Pd2KCsSe4 (C2221, No. 20)
functional: r2SCAN+rVV10
volume per atom: 28.8 Å3/atom

Cu2Sr (P6/mmm, No. 191)
functional: r2SCAN meta-GGA
volume per atom: 22.0 Å3/atom

CdK6Te4 (P63mc, No. 186)
functional: r2SCAN meta-GGA
heat of formation: -1.17 eV atom⁻¹

CrCaF6 (R-3, No. 148)
functional: r2SCAN+U
heat of formation: -3.27 eV atom⁻¹

ICl3 (P-1)
functional: rev-vdW-DF2
volume per atom: 30.0 Å3/atom
observed: volume = 29.24 Å³/atom (123 K, diffraction)

Bi5Hg2Li3Na2 (I4mm, No. 107)
functional: r2SCAN+rVV10
density: 8.33 g/cm3
ΔE vs. competing phases: 21 meV per atom
cohesion energy: 2.10 eV atom⁻¹
electronic DOS g(EF): 0.26 per eV per atom

Sn2Cu2Th (P4/nmm, No. 129)
functional: r2SCAN meta-GGA
solar absorptance αs (flat surface): 41 %
LSPR quality factor −ε′/ε″ (λ = 532 nm): 0.09
R at 532 nm: 56 %
luminous transmittance in daylight (10 nm film): 20 %

ZnAg2SiS4 (Pc, No. 7)
functional: HSE06 hybrid DFT
calculated energy gap: 3.00 eV
observed: optical gap = 3.28 eV (at an unstated temperature, by diffuse reflectance spectroscopy)

V4Be2C5 (P-3m1)
functional: r2SCAN meta-GGA
net spin moment: 0.00 μB/atom

RuZr6Sb2 (P-62m, No. 189)
functional: r2SCAN meta-GGA
heat of formation: -0.66 eV atom⁻¹

Tc4O11F6 (P-1)
functional: r2SCAN+rVV10
calculated Kane parameter Ep for the transition across the lowest direct bandgap: 0.03 eV

In3Ta3O6(BO3)2 (P-62m)
functional: HSE06 hybrid DFT
calculated energy gap: 2.19 eV

RhSbAs (P21/c, No. 14)
functional: r2SCAN meta-GGA
ε_elec from r2SCAN: 25.94

Ag2YLa (Fm-3m, No. 225)
functional: r2SCAN meta-GGA
heat of formation: -0.27 eV atom⁻¹

Th7In9 (Amm2)
functional: r2SCAN meta-GGA
remark: the magnetic order is undecided
net spin moment: 0.00 μB/atom

Pd2MgLu (P4/mmm, No. 123)
functional: GGA-PBEsol
heat of formation: -0.81 eV atom⁻¹

zirconium monotelluride (ZrTe) (P-6m2, No. 187)
functional: r2SCAN+rVV10
volume per atom: 24.1 Å3/atom
observed: volume = 23.63 Å³/atom (diffraction)

LuPt (Pm-3m)
functional: r2SCAN meta-GGA
net spin moment: 0.00 μB/atom

AlSiTe3 (P-31m, No. 162)
functional: HSE06 hybrid DFT
calculated energy gap: 1.69 eV

K2Te (Fm-3m)
functional: HSE06 hybrid DFT
calculated lowest direct bandgap: 2.98 eV

PaScBa2O6 (Fm-3m, No. 225)
functional: r2SCAN+rVV10
volume per atom: 15.5 Å3/atom

Li4TeO5 (I4/m, No. 87)
functional: HSE06 hybrid DFT
calculated lowest direct bandgap: 5.16 eV
density: 4.17 g/cm3

2H-lead diiodide
functional: a model fitted to full electron-phonon transport (PBEsol, on bands fitted to HSE06's, with spin-orbit coupling)
maximum p-type power factor (direction-averaged, from a model fitted to full matrix elements): 2.2 μW/(cm K²)

BaSeS (Cc)
functional: vdW-DF-cx
heat of formation: -1.47 eV atom⁻¹

Pt2ZnAl2Si (P-4m2)
functional: r2SCAN meta-GGA
net spin moment: 0.00 μB/atom

barium hydroxide chloride (Ba(OH)Cl) (P63mc, No. 186)
functional: r2SCAN, of the electrons alone, at long wavelengths
birefringence: 0.020
optical refractive index: 1.638

InBiS3 (R3m, No. 160)
functional: optB86b-vdW
calculated lowest direct bandgap: 1.22 eV
observed: InBiS3 (Pnma): band gap = 1.3 eV (film, 500 nm, optical absorption)

OsSbAs (Pmn21)
functional: r2SCAN meta-GGA
static dielectric constant: 30.2

Au2Nb2Ti (I4mm, No. 107)
functional: r2SCAN meta-GGA
heat of formation: -0.27 eV atom⁻¹

SbBr3 (Cmcm)
functional: r2SCAN+rVV10
net spin moment: 0.00 μB/atom

AlAu7AgCu2O2 (P3m1, No. 156)
functional: r2SCAN+rVV10
heat of formation: -0.70 eV atom⁻¹

Cu5Li12Cl9 (Amm2, No. 38), wavelength: 729, thickness: 10
functional: r2SCAN meta-GGA
CIELAB red–green component: 2
b*: 27
chroma C*: 27
solar absorptance αs (flat surface): 58 %
luminous transmittance in daylight (10 nm film): 62 %
spectral bandwidth of optical hyperbolicity: 1.44 eV